compound  space group  system  functional  remark  result  experiment
In3GaN3Sb  Pmm2  -  HSE06  -  atomic volume 18 A^3/atom  -
CsRbAgCl7  #119  -  PBEsol  -  highest Γ-point phonon frequency of the simulation cell 353.6 cm-1  -
TiS2Br2  #12  -  rVV10  -  formation energy per atom -1.2 eV per atom  -
Mg2Cd4S3Se3  #156  -  LDA  -  average electron effective mass 0.12 m_0  -
Pt5InGa  #123  -  r2SCAN  doubtful  basal-plane ρe-ph at 300 K 17.16 μΩ cm  -
Sr3Zn4  #71  -  PET-OMAD-S (machine-learned potential)  without LO-TO splitting  highest-frequency Γ mode without LO–TO splitting 163 cm-1  -
LaYCu2Se4  #164  -  r2SCAN+D3(BJ)  -  atomic volume 31 A^3/atom  -
ScPd4CuGa2  #123  -  OFR2  -  atomic volume 15 A^3/atom  -
CoAlSi  #11  -  r2SCAN  -  atomic volume 13 A^3/atom  -
tetragonal YC2  I4/mmm  -1% biaxial strain in the (001) plane  PET-OMat-S (machine-learned potential)  -  atomic volume 14 A^3/atom  unstrained YC2 (I4/mmm): volume = 13.95 Å³/atom (diffraction)
Cu4Zn2Si2Se7S  #6  -  r2SCAN+rVV10+SOC  doubtful: it includes the strain energy of another functional's geometry  formation energy per atom -0.5 eV per atom  -
TiVC  #11  -  PET-OMat-S (machine-learned potential)  -  lowest optical-branch frequency at the BZ center (negative for an imaginary mode) 220.5 cm-1  -